Computed values

* ScInAl2O6 (scandium indium aluminum oxide) (P-3m1, trigonal): PBEsol unit cell dimension a 3.240 Å, cell length c 11.70 Å
* Ag3Ca3SbP2 (P-62m, hexagonal): LDA formation energy from the elements -0.81 eV per atom
* HfGeSi4N8 (R3m, rhombohedral): LDA elastic constant C33 527.9 GPa, elastic constant C44 172.0 GPa, maximum zone-centre phonon frequency ω_max of the modelled cell 934.4 1/cm, alloy formation enthalpy from the R3m parent compounds GeSi2N4 and HfSi2N4 36.83 meV atom⁻¹, Hill-averaged Poisson ratio 0.223, polycrystalline longitudinal sound velocity 9.142 km/s
* hexagonal close-packed yttrium(10-11), 13.6 Å thick layer: WC electron work function 3.20 eV; vs experiment: Y (P63/mmc): work function = 3.07 eV (thermal work function)
* gallium(II) sulfide (GaS), neutral antisite S on the Ga sublattice in a sheet, 36-atom host supercell, S-rich regime: PBE ΔE_f 1.75 eV
* cubic perovskite potassium nickel trifluoride: PBEsol (remark: doubtful) calculated largest energy gap near the Fermi level 1.299 eV, calculated ε(lowest unoccupied) − ε(highest occupied) 1.299 eV; vs experiment: band gap = 6.2 eV (cubic perovskite, approximate value)
* La6In2CO (P4/mmm), Ba substituting for La (next to 2 C), 8.33% Ba: RPBE near-Fermi-level density of states (DOS, window half-width ≈ 0.4 eV) 0.653 states/eV per atom
* GaAl2P2As (P3m1), neutral Cu interstitial, 24-atom cell: HSE06 calculated ε(lowest unoccupied) − ε(highest occupied) 0.000 eV
* ScNbSe4 (scandium niobium selenide) (P2/m, monoclinic), free-standing 2D crystal, layer count 1: rVV10 electron work function 5.68 eV
* α-PbO2-type tin dioxide(001), 10.6 Å thick layer: r2SCAN (remark: doubtful: it includes the strain energy of another functional's geometry) γ_surf 1.76 J/m²
* WMoSi4 (tungsten molybdenum silicide) (C2/m, monoclinic), (100) slab, 15.6 Å thick layer: PBEsol electron work function 4.52 eV
* GeSi9 (Cm, monoclinic), neutral antisite Ge on the Si sublattice (site 2 of 9), 30-atom host supercell, Si-rich regime: r2SCAN (remark: doubtful) ΔE_f -0.02 eV
* gallium nitride (GaN), (11-20) slab, 8.0 Å thick layer: Stillinger-Weber (force field) γ_surf 2.42 J/m²
* cuprite (copper(I) oxide), (111) slab, 7.4 Å thick layer: PBEsol γ_surf 0.93 J/m²
* lithium bismuthide (Li3Bi) (P63/mmc, hexagonal), (0001) slab, 8.5 Å thick layer: PBEsol avg. NN distance r_NN 2.715 Å, film thickness measured between the outermost atomic centers 6.655 Å, minimum distance between any two atoms 2.665 Å
* WNb3Te6S2, free-standing 2D crystal: LDA near-Fermi-level density of states (DOS, window half-width ≈ 0.4 eV) 0.599 states/eV per atom
* Ge3C2S2 (P3), As substituting for S (3-fold site), 1 in 8: LDA near-Fermi-level density of states (DOS, window half-width ≈ 0.4 eV) 0.089 states/eV per atom
* In2Co4ZrHfSc2 (Amm2, orthorhombic): LDA mean nearest-neighbour (NN) distance of hafnium for a coordination number of 6 2.602 Å
* SnPbC2Si12 (R3m): SevenNet-l3i5 (machine-learned potential) formation energy from the elements 0.28 eV per atom
* AgO4I (I-42m), (100) surface, 7.8 Å film: PBE+D3 calculated direct band gap 0.451 eV
* CoNi3Si8 (cobalt nickel silicide) (P4/mmm, tetragonal), Mn at the Ni position (site 2 of 2), on 1 of 12 sublattice sites: LDA substitution energy E_sub -0.17 eV
* Ca3Cu8 (Im-3m), Cd substituting for Cu (6-fold site), 6.25% Cd: r2SCAN unit cell dimension a 9.146 Å, average nearest-neighbor distance at the 6-coordinate dopant site 2.612 Å, change in cell volume per atom 3.690 %
* Cd4SSeTe2(11-20) (R3m, rhombohedral), 4.4 Å thick layer: PBEsol electron affinity χ 3.61 eV
* Ta2O5 (Cmmm), (100) surface, 7.7 Å film: PBEsol calculated bandgap 2.49 eV; vs experiment: Ta2O5 (phase not stated): band gap = 4.0 eV (n-type)
* Co-Pd compound CoPd (R-3m, rhombohedral), (11-20) slab, 9.2 Å thick layer: PBE calculated bandgap 0.00 eV; vs experiment: bulk Pd0.5Co0.5 (alloy): band gap = 0 eV (metallic, no gap)
* BaAu5 (P6/mmm), Sr substituting for Ba, 1 in 6: MACE-MPA-0 (machine-learned potential) substitution energy E_sub -0.08 eV
* VMoH (Cm): SevenNet-0 (machine-learned potential) V/N 10.4 Å³/atom
* Cu-Sn compound Cu3Sn (P63/mmc, hexagonal), (0001) slab, 8.6 Å thick layer: PBEsol (remark: doubtful: it includes the strain energy of another functional's geometry) γ_surf 1.19 J/m²
* BaSrSi4 (I-4m2), (100) surface, 4.5 Å film: vdW-DF-cx (remark: doubtful: it includes the strain energy of another functional's geometry) γ_surf 1.05 J/m²
* manganese phosphorus trisulfide (MnPS3) (C2/m, monoclinic), free-standing 2D crystal, layer count 1: LDA (remark: not the ground state) electron work function 5.29 eV; vs experiment: MnPS3 (layered MPS3 structure, C2/m): work function = 5.45 eV (few layers, 13 layers, (001) face, ARPES secondary electron cutoff)
* CdZnO2 (cadmium zinc oxide) (Pmc21, orthorhombic): SevenNet-0 (machine-learned potential) formation energy from the elements -1.24 eV per atom
* TiMo2RuN2 (Imm2), (100) surface, 6.3 Å film: r²SCAN+rVV10 calculated bandgap 0.00 eV